Calculated properties

| Compound | Space group | Theory | Remark | Elastic Debye temperature [K] | experiment |
|---|---|---|---|---|---|
| alpha-niobium subcarbide | Pnma | DFT (PBEsol) | - | 544.5 | NbC0.5 (alloy, rhombic): Debye temperature 662 K (calorimetric) |
| orthorhombic ZrSrBaS<sub>2</sub>Te<sub>2</sub> | Cmcm | PET-OMat-S+D3(BJ) (machine-learned potential) | - | 228.2 | - |
| tetragonal hafnium titanate (HfTiO<sub>4</sub>) | I4<sub>1</sub>md | DFT (PBEsol) | - | 564.0 | - |
| orthorhombic Al<sub>3</sub>AgTi<sub>2</sub> | Cmmm | DFT (LDA) | - | 492.7 | - |
| Ni4Mn3Fe | I4/mmm | DFT (PBEsol) | - | 378.9 | - |
| monoclinic HgCdZnO<sub>3</sub> | C2/m | MACE-MPA-0 (machine-learned potential) | - | 236.4 | - |
| monoclinic InNb<sub>2</sub>Ti<sub>2</sub> | C2/m | DFT (PBEsol) | - | 320.7 | - |
| monoclinic Pt<sub>3</sub>CoW<sub>2</sub>Ti<sub>2</sub>Si<sub>8</sub> | C2/m | PET-OMat-S (machine-learned potential) | - | 333.5 | - |
| tetragonal TlHF<sub>2</sub> | I4/mcm | DFT (PBEsol) | - | 149.8 | - |
| tetragonal BZO (BaZrO<sub>3</sub>) | I4/mcm | hybrid DFT (HSE06) | doubtful: two programs disagree under PBEsol | 533.1 | BaZrO3 (Pm-3m): Debye temperature 544 K (from elastic constants, ultrasonic pulse echo) |
| IrAg2Zn8 | Immm | DFT (PBEsol) | - | 254.9 | - |
| monoclinic NbHfLaN<sub>3</sub> | P2<sub>1</sub>/m | DFT (PBEsol) | - | 505.7 | - |
| trigonal BiMgBaH | P3m1 | DFT (PBEsol) | - | 220.2 | - |
| monoclinic SnGe<sub>3</sub>Se<sub>8</sub> | C2 | DFT (PBEsol) | - | 155.8 | - |
| Sc3In2Te6 | C2/m | DFT (PBEsol) | - | 201.0 | - |
| monoclinic AgYSe<sub>2</sub> | P2/m | PET-OMat-S (machine-learned potential) | - | 214.0 | - |
| cubic Ge<sub>4</sub>Te<sub>3</sub>Se | Pm-3m | rev-vdW-DF2 | - | 295.5 | - |
| monoclinic Al<sub>6</sub>Fe<sub>4</sub>ReMn | C2/m | PET-OMat-S (machine-learned potential) | - | 409.4 | - |
| trigonal Sn<sub>2</sub>FeSrBa<sub>2</sub>O<sub>9</sub> | P3m1 | MACE-MPA-0 (machine-learned potential) | - | 435.2 | - |
| monoclinic Cu<sub>2</sub>LuLaO<sub>5</sub> | Cm | MACE-MPA-0 (machine-learned potential) | - | 352.1 | - |
| Ga4AlAs5 | Cm | MACE-MPA-0 (machine-learned potential) | - | 307.4 | - |
| monoclinic RuSrSi<sub>2</sub> | P2<sub>1</sub>/m | DFT (PBEsol) | - | 406.1 | - |
| tetragonal BeMnSe<sub>2</sub> | P-4m2 | DFT (r2SCAN) | - | 304.1 | - |
| orthorhombic Co<sub>5</sub>Mo<sub>3</sub> | Cmmm | PET-OMat-S (machine-learned potential) | - | 475.1 | - |
| orthorhombic Sr<sub>2</sub>RbCsCl<sub>6</sub> | Cmmm | PET-OMat-S+D3(BJ) (machine-learned potential) | - | 183.7 | - |
| K2MgZrSe4 | P2/m | PET-MAD-S 1.6 (machine-learned potential) | - | 280.7 | - |
| orthorhombic Al<sub>2</sub>Ag<sub>2</sub>TeSe<sub>3</sub> | Fmm2 | hybrid DFT (HSE06) | - | 216.2 | - |
| YAuSi | P-6m2 | DFT (PBEsol) | doubtful: it relaxed to a cell whose proportions differ from the given one's by over 8% | 284.3 | - |
| monoclinic Hg<sub>3</sub>MgSTe<sub>3</sub> | Pm | DFT (PBEsol) | - | 145.6 | - |
| orthorhombic Cd<sub>3</sub>LaMg<sub>2</sub> | Amm2 | PET-OMat-S (machine-learned potential) | - | 159.6 | - |
| monoclinic VCoS<sub>3</sub> | P2<sub>1</sub>/m | DFT (PBEsol) | - | 490.5 | - |
| orthorhombic Bi<sub>2</sub>SeO<sub>6</sub> | Ccce | DFT (PBEsol) | - | 326.8 | - |